Simulation summary

* rhombohedral Cu5Sn (R32, No. 155): AM05 calculated band gap 0.00 eV; vs measured: Cu5Sn (phase not stated): band gap = 0 eV (metallic, no gap)
* scheelite LaNbO4: hybrid DFT (HSE06) length of lattice vector a 5.394 Å, unit-cell edge length c 11.63 Å, theoretical density 5.805 g/cc, mean nearest-neighbor separation 1.963 Å, average distance d_avg from La to the 8 nearest atoms 2.510 Å; vs measured: LaNbO4 (monoclinic, C2/c): density = 5.906 g/cm³ (powder, X-ray density, XRD unit cell)
* orthorhombic TaV5Sn6 (Immm, No. 71): GAM (remark: doubtful: it includes the strain energy of another functional's geometry) E_f 0.12 eV per atom
* tetragonal LiBiOSe (P4/nmm, No. 129), biaxially strained by -0.75% in the (001) plane: r2SCAN+D3(BJ) wavenumber of the lowest-lying optical phonon at the Brillouin zone centre (negative if imaginary) 46.95 cm-1, one-third of the trace of the high-frequency dielectric tensor 7.717, directionally averaged long-wavelength refractive index 2.778
* orthorhombic Pb3Sn2Se5 (Immm, No. 71): DFT (PBEsol) (remark: without LO-TO splitting) highest phonon wavenumber at q = 0 (without LO–TO splitting) 146 cm-1
* rhombohedral ZnCd3Te4 (R3m, No. 160): DFT (PBEsol) average volume per atom 32.6 Å³ per atom
* tetragonal CrMoPt8 (P4/m, No. 83): WC calculated band gap 0.00 eV
* cubic Ir7Cd (Fm-3m, No. 225): DFT (PBEsol) bulk modulus B_0 334 GPa
* tetragonal NaLiAg2HfS4 (P-42m, No. 111): r2SCAN+D3(BJ) low-frequency dielectric constant 6.2
* monoclinic La6N2O2Se3S (Cm, No. 8): DFT (PBEsol) one-third of the trace of the high-frequency dielectric tensor 6.806, directionally averaged long-wavelength refractive index 2.609
* Mg3BN3 (P4/mmm): DFT (PBEsol) second-order elastic constant C33 267.5 GPa, second-order elastic constant C44 20.50 GPa, Voigt-Reuss-Hill Poisson ratio ν_VRH 0.314, v_L (polycrystal) 8.172 km/s, transverse sound velocity v_t of the polycrystalline aggregate 4.259 km/s, elastic Debye temperature θ_D 644.4 K
* cubic TiCu2Al (Fm-3m, No. 225): SCAN average volume per atom 13.3 Å³ per atom; vs measured: volume = 13.66 Å³/atom (diffraction)
* hexagonal Nb3CoAl3Si2 (P-62m, No. 189): DFT (r2SCAN) intrinsic resistivity at 300 K 50.7 micro-ohm cm
* hexagonal SrAg3Ga2 (P6/mmm, No. 191), using the SrPt3Ga2 cell parameters: hybrid DFT (HSE06) density of states within about 0.2 eV of the Fermi energy 0.395 states/eV per atom
* cubic perovskite SrFeO3, +4.5% axial strain in the [001] direction: WC density of states within about 0.2 eV of the Fermi energy 0.230 states/eV per atom, spin polarisation in the vicinity of the Fermi level -28.49 %, max. atomic spin moment m_s 2.782 μ_B; vs measured: unstrained SrFeO3 (cubic perovskite, Pm-3m): ordered moment = 2.7 μB (for Fe, 77 K, stoichiometric, helical order)
* tetragonal YAu2Si2 (I4/mmm, No. 139): DFT (r2SCAN) ρλ figure of merit for c-axis transport 15.74 10⁻¹⁶ Ω m²
* half-Heusler MgPtSb (F-43m, No. 216), biaxially strained by -1% in the (110) plane: DFT (r2SCAN) average volume per atom 20.5 Å³ per atom
* orthorhombic HfV2Al2In2 (Imm2, No. 44): LAK calculated band gap 0.00 eV
* tetragonal MgCu2GeTe4 (I-42m, No. 121), +4.5% biaxial strain in (001), no Poisson relaxation: MACE-MPA-0 (machine-learned potential) (remark: without LO-TO splitting) highest phonon wavenumber at q = 0 (without LO–TO splitting) 200 cm-1
* orthorhombic GeSi9C2 (Pmm2, No. 25), +2.4% axial strain in the [100] direction: PET-MAD-S 1.6 (machine-learned potential) wavenumber of the lowest-lying optical phonon at the Brillouin zone centre (negative if imaginary) 89.02 cm-1
* orthorhombic LaYRu2Ge2Si4 (Amm2, No. 38): MN15-L density of states within about 0.4 eV of the Fermi energy 0.348 states/eV per atom
* trigonal Ti3VC2As2 (P3m1, No. 156): PET-OMAD-S (machine-learned potential) wavenumber of the lowest-lying optical phonon at the Brillouin zone centre (negative if imaginary) 125.5 cm-1
* trigonal In3GaP2As2 (P3m1, No. 156): PBEsol0 calculated band gap 1.33 eV
* tetragonal Rb2ZnCl4 (I4/mmm, No. 139): rSCAN hole eff. mass (directional harmonic avg.) 0.942 m_e